Crystal & Symmetry & Case & experiment & Functional & Remark & Result \\
\hline
SrSb$_2$Se$_4$ & Fdd2, no. 43 & neutral V$_{Sr}$ center, 28-atom supercell & - & HSE06 & - & computed largest gap near E$_F$ 1.501 eV; computed energy gap between occupied and unoccupied states 0.000 eV \\
AlAgS$_2$ & P3m1, no. 156 & Se$_{S}$ center (4-fold site), x_Se = 25% & undoped AlAgS2 (chalcopyrite, I-42d): band gap = 3.13 eV & r2SCAN0 & - & computed largest gap near E$_F$ 3.221 eV; computed energy gap between occupied and unoccupied states 3.221 eV \\
Sn$_3$Pb$_3$Se$_2$Te$_4$ & C2/m, no. 12 & - & - & r2SCAN & - & computed largest gap near E$_F$ 0.345 eV; computed energy gap between occupied and unoccupied states 0.345 eV \\
ScSi2TaO8 & I-4 & - & - & DSH & - & computed largest gap near E$_F$ 6.406 eV; computed energy gap between occupied and unoccupied states 6.406 eV \\
ZrO2 & P42/nmc & Ag substituting for Zr, 12.5% Ag & undoped ZrO2 (tetragonal, P42/nmc): band gap = 5.8 eV & evGW0@r2SCAN & - & computed largest gap near E$_F$ 2.962 eV; computed energy gap between occupied and unoccupied states 1.418 eV \\
BeCs$_2$O$_2$ & C2/m, no. 12 & neutral H$_{i}$ center, 30-atom supercell & - & r2SCAN & - & computed largest gap near E$_F$ 2.549 eV; computed energy gap between occupied and unoccupied states 0.000 eV \\
MgAl2O4 & I41/amd & - & - & B3LYP & - & computed largest gap near E$_F$ 7.688 eV; computed energy gap between occupied and unoccupied states 7.688 eV \\
Sn$_5$CdO$_6$ & P1, no. 1 & Al$_{Sn}$ center (site 3 of 5), sublattice concentration 1/15 & - & r2SCAN+rVV10+SOC & - & computed largest gap near E$_F$ 0.557 eV; computed energy gap between occupied and unoccupied states 0.000 eV \\
ordered Sr$_{0.75}$Ca$_{0.25}$F$_2$ & I4/mmm, no. 139 & Bi$_{Ca}$ center, sublattice concentration 1/4 & - & N12 & - & computed largest gap near E$_F$ 5.753 eV; computed energy gap between occupied and unoccupied states 0.000 eV \\
La3ScO6 & Cmc21 & P substituting for O (site 1 of 4), 1 in 24 & - & r2SCAN+D3(BJ)-ATM & - & computed largest gap near E$_F$ 2.406 eV; computed energy gap between occupied and unoccupied states 0.609 eV \\
ZnHg$_2$S$_3$ & C2, no. 5 & Ga$_{Hg}$ center, x_Ga = 25% & - & HSE06+D3(BJ) & - & computed largest gap near E$_F$ 0.470 eV; computed energy gap between occupied and unoccupied states 0.000 eV \\
gittinsite (ZrCaSi$_2$O$_7$) & - & Sb$_{Si}$ center, sublattice concentration 1/6 & - & HSE06 & - & computed largest gap near E$_F$ 2.310 eV; computed energy gap between occupied and unoccupied states 1.875 eV; M$_{tot}$ per cell 1 μB; max. atomic spin moment m$_s$ 0.231 μB \\
wolframite-type MoNiO$_4$ & - & Bi$_{Ni}$ center, sublattice concentration 1/4 & undoped MoNiO4 (P2/c): band gap = 1.7 eV (polycrystal, 295 K, optical reflectance edge) & r2SCAN & not the ground state & computed largest gap near E$_F$ 1.236 eV; computed energy gap between occupied and unoccupied states 0.000 eV \\
InYSe$_3$ & R3m, no. 160 & I$_{Se}$ center (next to 1 In), sublattice concentration 1/21 & - & rVV10 & - & computed largest gap near E$_F$ 0.510 eV; computed energy gap between occupied and unoccupied states 0.000 eV \\
AlWO$_4$ & C2/m, no. 12 & P$_{O}$ center (site 1 of 3), x_P = 4.17% & - & HSE06 & doubtful & computed largest gap near E$_F$ 1.553 eV \\
stannite Cu2ZnGeSe4 & I-42m & Re substituting for Ge, 1 in 4 & undoped Cu2ZnGeSe4 (I-4): band gap = 1.38 eV (powder, diffuse reflectance) & HSE06 & - & computed largest gap near E$_F$ 0.602 eV; computed energy gap between occupied and unoccupied states 0.602 eV; M$_{tot}$ per cell 1 μB; max. atomic spin moment m$_s$ 0.593 μB \\
Al$_2$GaInN$_4$ & P-42c, no. 112 & Mg$_{In}$ center, sublattice concentration 1/4 & - & PBEsol & doubtful: the moment doesn't fit the electron count, so bands are partly filled on this k-mesh & computed largest gap near E$_F$ 2.153 eV; computed energy gap between occupied and unoccupied states 0.000 eV \\
SiC & - & P$_{Si}$ center in a sheet, x_P = 4.17% & - & r2SCAN & - & computed largest gap near E$_F$ 1.990 eV; computed energy gap between occupied and unoccupied states 0.620 eV \\
Pt$_4$Ti$_4$GeSi$_3$ & R3m, no. 160 & neutral V$_{Ti}$ center (site 4 of 4), 36-atom supercell & - & vdW-DF2 & - & computed largest gap near E$_F$ 0.458 eV; computed energy gap between occupied and unoccupied states 0.000 eV \\
MgCd2HgS4 & Pm & Bi substituting for Mg, 1 in 4 & - & PBEsol+D3 & - & computed largest gap near E$_F$ 1.308 eV; computed energy gap between occupied and unoccupied states 0.000 eV \\
BaCaZnSe3 & Cmcm & La substituting for Ba, 1 in 6 & - & HSE06 & - & computed largest gap near E$_F$ 2.337 eV; computed energy gap between occupied and unoccupied states 0.000 eV \\
Zn$_8$S$_4$Se$_3$Te & Pmm2, no. 25 & neutral Se$_{S}$ center (site 2 of 2), 32-atom supercell & - & DD-RSH-CAM & - & computed largest gap near E$_F$ 2.356 eV; computed energy gap between occupied and unoccupied states 2.356 eV \\
VAg$_3$Te$_4$ & P-43m, no. 215 & Bi$_{Te}$ center, x_Bi = 6.25% & - & r2SCAN+SOC & - & computed largest gap near E$_F$ 0.275 eV; computed energy gap between occupied and unoccupied states 0.000 eV \\
Zn$_3$CdS$_3$Se & P3m1, no. 156 & neutral Cd$_{Zn}$ center (next to 1 S and 3 Se), 32-atom supercell & - & HSE12 & - & computed largest gap near E$_F$ 2.699 eV; computed energy gap between occupied and unoccupied states 2.699 eV \\
ordered Cd$_{0.25}$Hg$_{0.75}$S & Pmn2$_1$, no. 31 & Bi$_{Cd}$ center, sublattice concentration 1/4 & - & r2SCAN+rVV10 & - & computed largest gap near E$_F$ 0.688 eV; computed energy gap between occupied and unoccupied states 0.000 eV \\
TeP$_2$O$_6$F$_2$ & P-3, no. 147 & - & - & HSE06+D3(BJ) & - & computed largest gap near E$_F$ 5.095 eV; computed energy gap between occupied and unoccupied states 5.095 eV \\
K$_2$RbSbBr$_6$ & R3, no. 146 & neutral V$_{Sb}$ center, 40-atom supercell & - & HSE06 & - & computed largest gap near E$_F$ 2.294 eV; computed energy gap between occupied and unoccupied states 1.525 eV; M$_{tot}$ per cell 3 μB; max. atomic spin moment m$_s$ 0.373 μB \\
Ti$_3$La$_4$O$_{12}$ & R-3, no. 148 & In$_{Ti}$ center (site 2 of 2), sublattice concentration 1/6 & undoped Ti3La4O12 (R-3): band gap = 3.9 eV (powder, diffuse reflectance) & vdW-DF-cx & - & computed largest gap near E$_F$ 2.736 eV; computed energy gap between occupied and unoccupied states 0.000 eV \\
CdCN$_2$ & R-3m, no. 166 & Fe$_{Cd}$ center, sublattice concentration 1/13 & - & HSE06 & doubtful & computed largest gap near E$_F$ 3.030 eV \\
FeThH$_6$ & R-3m, no. 166 & neutral V$_{Th}$ center, 32-atom supercell & - & mBEEF & - & computed largest gap near E$_F$ 1.329 eV; computed energy gap between occupied and unoccupied states 1.329 eV \\
CdBeGe$_2$P$_4$ & I-4, no. 82 & - & - & PBEsol & - & computed largest gap near E$_F$ 0.899 eV; computed energy gap between occupied and unoccupied states 0.899 eV \\
SnGe3O8 & Pmmm & Al substituting for Ge (site 3 of 3), 1 in 9 & - & r2SCAN+D3(BJ)-ATM & - & computed largest gap near E$_F$ 2.177 eV; computed energy gap between occupied and unoccupied states 0.000 eV \\